DFT results

We ran DFT (PBEsol) on Ga substituting for Fe in HFeO2 (Pmn21) (1 in 8) and found that its N(E) within ~0.4 eV of E_F is 0.455 states/eV per atom, its spin polarisation near the Fermi level is -87.27 %, its net spin magnetization integrated over the cell is 7 μ_B and its largest on-site spin moment is 0.866 μ_B.
When a neutral Ge monovacancy (V_{Ge}) in trigonal GeSi4C (P3m1) (24-atom host supercell) is calculated with DFT (PBEsol) (remark: doubtful), the N(E) within ~0.4 eV of E_F is 0.236 states/eV per atom.
We ran r2SCAN meta-GGA on a neutral Ti monovacancy (V_{Ti}) (next to 2 Ge and 8 Si) in monoclinic Ti2GeSi3 (C2) (36-atom host supercell) and found that its N(E) within ~0.4 eV of E_F is 0.373 states/eV per atom.
We ran WC on Sb substituting for Ge in Ti4Si3Ge (Fmmm) (1 in 4) and found that its N(E) within ~0.4 eV of E_F is 0.663 states/eV per atom.
When SnPb5C2Ge4 (C2) is calculated with DFT (PBEsol), the N(E) within ~0.4 eV of E_F is 0.268 states/eV per atom and the formation energy referenced to the I-4m2 phases of Sn3CGe2 and Pb3CGe2 is -1.849 meV/atom.
We ran DFT (PBEsol) on Zn substituting for Fe in FeCoB (Fmmm) (1 in 12) and found that its N(E) within ~0.4 eV of E_F is 0.876 states/eV per atom, its spin polarisation near the Fermi level is -28.47 %, its net spin magnetization integrated over the cell is 29.73 μ_B and its largest on-site spin moment is 1.821 μ_B.
When hexagonal MoN (P6_3/mmc) (ε_biaxial = -0.8%, strain plane (0001)) is calculated with DFT-LDA, the N(E) within ~0.4 eV of E_F is 0.407 states/eV per atom.
We ran DFT (PBE) on Hf2CN (P4/mmm) and found that its N(E) within ~0.4 eV of E_F is 0.215 states/eV per atom, its polycrystalline shear modulus in the Voigt-Reuss-Hill approximation is 199.7 GPa, its polycrystalline Young's modulus (Hill) is 478.4 GPa, its polycrystalline Poisson's ratio ν (Hill average) is 0.198, its polycrystalline longitudinal sound velocity is 6.304 km/s and its aggregate shear-wave velocity V_S is 3.869 km/s.
When Al replacing Si (Al_{Si}) (8-fold site) in rhombohedral Ru5GeSi4 (R-3m) (doped with 25% aluminum) is calculated with DFT (PBE), the N(E) within ~0.4 eV of E_F is 0.224 states/eV per atom.
We ran DFT-LDA on Au replacing Ni (Au_{Ni}) in tetragonal Cr2NiO4 (I4_1/amd) (sublattice concentration 1/4) and found that its N(E) within ~0.4 eV of E_F is 0.521 states/eV per atom, its spin polarisation near the Fermi level is 95.35 %, its net spin magnetization integrated over the cell is 17 μ_B and its largest on-site spin moment is 2.596 μ_B.
We ran DFT (PBEsol) on Bi replacing Sn (Bi_{Sn}) in hexagonal SnAg3 (P-6m2) (doped with 25% bismuth) and found that its N(E) within ~0.4 eV of E_F is 0.305 states/eV per atom.
We ran BLYP on cubic ZrSb (P2_13) and found that its N(E) within ~0.4 eV of E_F is 0.476 states/eV per atom.
We ran optB88-vdW on B2 IrAl (Pm-3m) (remark: doubtful) and found that its N(E) within ~0.4 eV of E_F is 0.259 states/eV per atom.
We ran DFT (PBE) on Cl replacing Se (Cl_{Se}) (next to 3 Nb) in hexagonal MoNbSe4 (P-6m2) (sublattice concentration 1/16) and found that its N(E) within ~0.4 eV of E_F is 0.293 states/eV per atom.
When Au is calculated with DFT (PBE), the N(E) within ~0.4 eV of E_F is 0.312 states/eV per atom, the polycrystalline shear modulus in the Voigt-Reuss-Hill approximation is 18.61 GPa, the polycrystalline Young's modulus (Hill) is 53.47 GPa, the second-order elastic constant C11 is 155.1 GPa, the second-order elastic constant C12 is 133.1 GPa and the second-order elastic constant C44 is 26.45 GPa. In experiments on it, the shear modulus is 28 GPa (fcc, 293 K), the Young's modulus is 78 GPa (fcc), the C11 is 186 GPa (fcc), the C12 is 163 GPa (single crystal, 300 K) and the C44 is 41.95 GPa (single crystal, 293 K, adiabatic).
When tetragonal MoWGe2Si2 (P4mm) is calculated with AM05, the N(E) within ~0.4 eV of E_F is 0.202 states/eV per atom.